VP2O7 (C2/c): calculated and measured properties

Volume
- calculated, r2SCAN: 12.09 Å³/atom
- calculated, PBE: 13.19 Å³/atom
- calculated, r2SCAN+U: 12.1 Å³/atom
- expt.: 12.21 Å³/atom (diffraction)

Néel temperature
- calculated, r2SCAN+U: 1.2 K
- expt.: 1.93 K (from the ³¹P NMR relaxation rate, on a polycrystal)